DFT results

Co$_{2}$AlNi [P$\bar{6}$m2, No. 187] by EAM (force field) (remark: doubtful: it relaxed to a cell whose proportions differ from the given one's by over 8%) → compression modulus 120 GPa
GeSiN2O [Cm], +3% biaxial strain in the (001) plane by HSE06@PBE → calculated energy band gap 5.0 eV
B$_{2}$AsSb [R3m, No. 160], +1% uniaxial strain along [0001] by MACE-MPA-0+D3(BJ) (machine-learned potential) → E$_{strained}$ − E$_{unstrained}$ 0.966 meV/atom, longitudinal stress in uniaxial tension (+) or compression (−) 1.953 GPa
GeSi$_{14}$C [P3m1, No. 156], +1.6% uniaxial strain along [11-20] by PET-OMat-S (machine-learned potential) → E$_{strained}$ − E$_{unstrained}$ 1.997 meV/atom, longitudinal stress in uniaxial tension (+) or compression (−) 2.120 GPa
MgCd$_{2}$O$_{3}$ [Cmc2$_{1}$, No. 36] by MACE-MPA-0 (machine-learned potential) → E$_{f}$ -1.7 eV per atom
HfPtSe2Te2 [Pm] by PBE+D3(BJ) → calculated energy band gap 0.0 eV
AlB$_{5}$P$_{6}$ [Amm2, No. 38], at 0.5 GPa by PBE+D3(BJ) → maximum first-shell B–neighbour separation r$_{max}$ 1.939 Å, relative volume change -1.742 %
Ca$_{2}$HfZrO$_{6}$ [Fm$\bar{3}$m, No. 225] by DFT-PBE → mean atomic volume 14 Å³ per atom
NiIn2O4 [I4/mmm] by DFT-PBEsol (remark: doubtful) → E$_{f}$ -1.0 eV per atom
indium gallium zinc oxide (InGaZnO$_{4}$) [R3m, No. 160], -2% biaxial strain in the (0001) plane by DFT-PBEsol → E$_{strained}$ − E$_{unstrained}$ 8.740 meV/atom, half-trace of the in-plane stress tensor (compression negative) -6.014 GPa
face-centered cubic nickel, at 3 GPa by DFT-PBEsol → magnetization M 0.6 μB per atom [expt.: Ni (fcc, Fm-3m) at ambient pressure: saturation moment per atom 0.61 μB]
TiNbAlC [P$\bar{6}$m2, No. 187], +3% uniaxial strain along [0001] by PET-MAD-S 1.6 (machine-learned potential) (remark: without LO-TO splitting) → maximum zone-center phonon frequency (no LO-TO splitting) 652 cm⁻¹
Ba$_{2}$InGaO$_{4}$F$_{2}$ [I4/mmm, No. 139] by DFT (LDA) → mean atomic volume 13 Å³ per atom
WTaO$_{4}$ [I$\bar{4}$m2, No. 119], at 12 GPa by DFT-PBEsol → mean atomic volume 11 Å³ per atom
carborundum (SiC) [R$\bar{3}$m, No. 166] by PET-OMAD-S (machine-learned potential) (remark: without LO-TO splitting) → maximum zone-center phonon frequency (no LO-TO splitting) 951 cm⁻¹ [expt.: SiC (3-layer polytype, F-43m): highest zone-centre phonon 795 cm⁻¹ (Raman)]
MoFeNi$_{2}$ [Pmmm, No. 47] by DFT-PBEsol → mean atomic volume 12 Å³ per atom